Simulation summary

When the (0001) surface of ilmenite NiTiO3 (R-3) (18.4 Å film) is calculated with PBEsol, the net magnetic moment is 0.40 μB/atom.
We ran optB86b-vdW on C38-type manganese aluminum germanide (100) (9.6 Å film) and found that its net magnetic moment is 0.72 μB/atom.
When hcp cobalt metal (0001) (18.1 Å film) is calculated with LDA, the net magnetic moment is 1.58 μB/atom.
We ran PBEsol on Heusler Ni₂MnSn (Fm3̄m) and found that its net magnetic moment is 0.98 μB/atom. In the lab, it shows a saturation moment per atom of 1.012 μB (saturation magnetisation).
When PdCrSb₂ (101̄0) (P3̄m1) (3.5 Å film) is calculated with PBEsol, the net magnetic moment is 1.01 μB/atom.
We ran r2SCAN on CoFe (100) (Cmmm) (5.6 Å film) and found that its net magnetic moment is 2.43 μB/atom.
We ran revPBE on SmScIr4 (F-43m) and found that its net magnetic moment is 0.90 μB/atom.
We ran PBE on HfVS₄ (P2/c) and found that its net magnetic moment is 0.17 μB/atom.
When FeCoB₂ (010) (Pmc2₁) (11.8 Å film) is calculated with LDA, the net magnetic moment is 0.35 μB/atom.
We ran LDA on PdNi (R3̄m) and found that its net magnetic moment is 0.49 μB/atom.
When the (11-20) surface of AuCrS2 (R-3m) (7.1 Å film) is calculated with HSE06, the net magnetic moment is 0.75 μB/atom.
When CoNiFe₁₄N₄ (I4/mmm) is calculated with r2SCAN, the net magnetic moment is 2.02 μB/atom.
We ran LDA on the (101) face of SrFe₂As₂ (strontium iron arsenide) (I4/mmm) (3.8 Å film) and found that its net magnetic moment is 0.80 μB/atom.
When the (100) surface of MnSeO3 (Pnma) (9.0 Å film) is calculated with HSE06 (remark: not the ground state), the net magnetic moment is 1.00 μB/atom.
When TiFeS₂ (101̄0) (P3̄m1) (11.6 Å film) is calculated with vdW-DF2 (remark: doubtful), the net magnetic moment is 0.56 μB/atom.
When RuFeCTe (Pmn2₁) is calculated with PBE, the net magnetic moment is 0.41 μB/atom.
When a free-standing 2D crystal of Cr₃CoS₄Br₄ is calculated with r2SCAN, the net magnetic moment is 0.75 μB/atom.
We ran PBEsol on NiFe (110) (P4/mmm) (5.1 Å film) and found that its net magnetic moment is 1.75 μB/atom.
When the (0001) surface of CrSn2 (P6422) (5.0 Å film) is calculated with LDA, the net magnetic moment is 1.24 μB/atom.
We ran SCAN on CrCl₃ (chromic chloride) (C2/m) and found that its net magnetic moment is 0.75 μB/atom. Experimentally, CrCl3 (rhombohedral low-temperature phase, R-3) has a saturation moment per atom of 0.75 μB (in a saturating field, 2 K, magnetization).
When Heusler Ru₂FeSi (110) (6.3 Å film) is calculated with PBEsol, the net magnetic moment is 0.83 μB/atom.
When MnFeNi₂ (100) (I4̄m2) (3.5 Å film) is calculated with PBEsol (remark: not the ground state), the net magnetic moment is 2.12 μB/atom.
We ran PBEsol on VO₂ (vanadium(IV) oxide) (I4₁/amd) and found that its net magnetic moment is 0.33 μB/atom.
We ran PBEsol on the (101) surface of FeO (P42/mmc) (4.8 Å film) (remark: not the ground state) and found that its net magnetic moment is 1.46 μB/atom.